Formation energy: theory against experiment

LiOH·H2O (C2/m)
- calculated, r²SCAN: -1.361 eV/atom
- calculated, MACE-MPA-0+D3(BJ) (machine-learned potential): -1.506 eV/atom
- calculated, HSE06: -1.344 eV/atom
- lab: -790.5 kJ/mol for LiOH(H2O), or -1.365 eV/atom (formation enthalpy, 298 K)
- lab: -788.3 kJ/mol for LiOH(H2O), or -1.362 eV/atom (formation enthalpy, 298 K)
- lab: -188.77 kcal/mol for LiOH(H2O), or -1.3643 eV/atom (formation enthalpy, single crystal, 298 K)
- lab: -788.01 kJ/mol for LiOH(H2O), or -1.3612 eV/atom (formation enthalpy, 298.15 K)

K2TiO3 (Cmcm)
- calculated, PBE: -2.426 eV/atom
- calculated, r²SCAN: -2.655 eV/atom
- calculated, HSE06: -2.502 eV/atom
- lab: -1610 kJ/mol, or -2.781 eV/atom (formation enthalpy)

P4S10 (P-1)
- calculated, r2SCAN+rVV10: -0.21 eV/atom
- calculated, r2SCAN+D4: -0.213 eV/atom
- lab: -309.2 kJ/mol, or -0.2289 eV/atom (formation enthalpy, 298 K)
- lab: -364 kJ/mol, or -0.269 eV/atom (formation enthalpy, 298 K)

La4Sb3 (I-43d)
- calculated, PBE: -1.137 eV/atom
- calculated, r²SCAN: -1.333 eV/atom
- calculated, PBEsol: -1.15 eV/atom
- lab: -832.1 kJ/mol, or -1.232 eV/atom (formation enthalpy, 300 K, direct-reaction isoperibol calorimetry)

PbTiO3 (P4mm)
- calculated, LDA: -2.619 eV/atom
- calculated, PBEsol: -2.392 eV/atom
- calculated, rVV10: -2.556 eV/atom
- lab: -286.5 kcal/mol, or -2.485 eV/atom (formation enthalpy, distorted CaTiO3 type, 298 K)

PuCl3 (P63/m)
- calculated, PBEsol: -2.08 eV/atom
- calculated, PET-OMat-S (machine-learned potential): -2.18 eV/atom
- calculated, r²SCAN: -2.462 eV/atom
- lab: -230 kcal/mol, or -2.493 eV/atom (formation enthalpy, 298 K)
- lab: -949.4 kJ/mol, or -2.46 eV/atom (formation enthalpy, 298 K)

NHS7 (Pnma)
- calculated, r2SCAN+rVV10: 0.036 eV/atom
- lab: 89.3 kJ/mol, or 0.103 eV/atom (formation enthalpy, 298 K)

SmTl3 (Pm-3m)
- calculated, PBEsol: -0.338 eV/atom
- calculated, PBE: -0.278 eV/atom
- calculated, r²SCAN: -0.367 eV/atom
- lab: -37.91 kcal/mol, or -0.411 eV/atom (formation enthalpy, AuCu3 type, 298 K, DTA)

CaCl2·2H2O (Pbcn)
- calculated, r2SCAN+rVV10: -1.665 eV/atom
- lab: -1403 kJ/mol for CaH4Cl2O2, or -1.616 eV per atom (formation enthalpy)

fluorite SrF2
- calculated, PBE: -4.145 eV/atom
- calculated, PET-MAD-S 1.6 (machine-learned potential): -4.277 eV/atom
- calculated, LDA: -4.182 eV/atom
- lab: -1215 kJ/mol, or -4.198 eV/atom (formation enthalpy, 298 K)
- lab: -289 kcal/mol, or -4.177 eV/atom (formation enthalpy, 298 K)

Cu3P (P63cm)
- calculated, PBEsol: -0.059 eV/atom
- calculated, r²SCAN: -0.042 eV/atom
- calculated, MACE-MPA-0 (machine-learned potential): -0.026 eV/atom
- lab: -30.82 kcal/mol, or -0.3341 eV/atom (formation enthalpy, 298 K)
- lab: -151 kJ/mol, or -0.3913 eV/atom (formation enthalpy, hexagonal, 298 K)

lautarite Ca(IO3)2
- calculated, r²SCAN: -1.118 eV/atom
- lab: -1002.5 kJ/mol, or -1.1545 eV/atom (formation enthalpy, single crystal, 298 K)
- lab: -239.6 kcal/mol, or -1.154 eV/atom (formation enthalpy, 298 K)